DFT results

1. O3-CoLiO2: DFT (PBE) V/N 8.3 Å^3/atom [measured: volume 8.06 Å³/atom (diffraction)]
2. cubic perovskite CdCsF3: revPBE V/N 19.9 Å^3/atom
3. Al, -1% [110] uniaxial strain: r2SCAN meta-GGA V/N 15.8 Å^3/atom [measured: unstrained Al (Fm-3m): volume 16.41 Å³/atom (diffraction)]
4. AuInBi (P4/nmm): DFT (PBEsol) V/N 25.8 Å^3/atom
5. Al3AsSb2 (P3m1), -1.5% [0001] uniaxial strain: LAK V/N 28.0 Å^3/atom
6. HgBeS2 (R3m), +3.6% [0001] uniaxial strain: DFT (PBEsol) V/N 19.4 Å^3/atom
7. Au2Ba (P6/mmm), ε_biax = +1% in the (10-10) plane: MACE-MPA-0 (machine-learned potential) V/N 29.9 Å^3/atom [measured: unstrained Au2Ba (P6/mmm): volume 27.44 Å³/atom (diffraction)]
8. WC-type MoP, -1.5% [11-20] uniaxial strain: DFT (PBEsol) V/N 14.0 Å^3/atom [measured: unstrained MoP (P-6m2): volume 14.35 Å³/atom (diffraction)]
9. TlNaSe2 (R-3m): MACE-MPA-0+D3(BJ) (machine-learned potential) V/N 24.6 Å^3/atom
10. H2CdO2 (P-3m1), -1% biaxial strain in the (0001) plane: PBE+D3(BJ) V/N 9.8 Å^3/atom [measured: unstrained H2CdO2 (Cm): volume 9.85 Å³/atom (diffraction)]
11. CuZn (P63/mmc): PET-MAD-S 1.6 (machine-learned potential) V/N 12.5 Å^3/atom [measured: CuZn (Pm-3m): volume 12.77 Å³/atom (diffraction)]
12. CdTe, ε_biax = +2.4% in the (001) plane: DFT (PBE) V/N 36.9 Å^3/atom [measured: unstrained CdTe (F-43m): volume 34.01 Å³/atom (diffraction)]
13. B3 AlP, +1.6% [001] uniaxial strain: PET-OMat-S (machine-learned potential) V/N 21.0 Å^3/atom
14. half-Heusler MgLiN: DFT (PBEsol) V/N 10.2 Å^3/atom
15. HfSiC2 (P3m1): DFT (PBEsol) V/N 13.0 Å^3/atom
16. BaSi2 (R-3m): r2SCAN meta-GGA V/N 27.5 Å^3/atom [measured: BaSi2 (P-3m1): volume 25.20 Å³/atom (diffraction)]
17. wurtzite ZnS (P63mc), started as wurtzite: DFT (PBE) V/N 20.1 Å^3/atom [measured: volume 19.81 Å³/atom (diffraction)]
18. Pb3SiO8 (Immm): r2SCAN meta-GGA V/N 12.4 Å^3/atom
19. β-AlLi (Fd-3m): PBE+D4 V/N 15.5 Å^3/atom
20. ZnBeS2 (R3m), +1.5% [0001] uniaxial strain: DFT (PBEsol) V/N 16.8 Å^3/atom
21. ordered AlAs0.5P0.5 (P-4m2), 4:4 superlattice: DFT (PBEsol) V/N 21.7 Å^3/atom
22. V2TaB6 (R-3m): PET-OMAD-S (machine-learned potential) V/N 8.2 Å^3/atom
23. VFeSb (F-43m): WC V/N 15.7 Å^3/atom
24. wurtzite BeO, under an applied pressure of 3 GPa: PET-OMAD-S (machine-learned potential) V/N 6.8 Å^3/atom [measured: BeO (P63mc) at ambient pressure: volume 6.90 Å³/atom (diffraction)]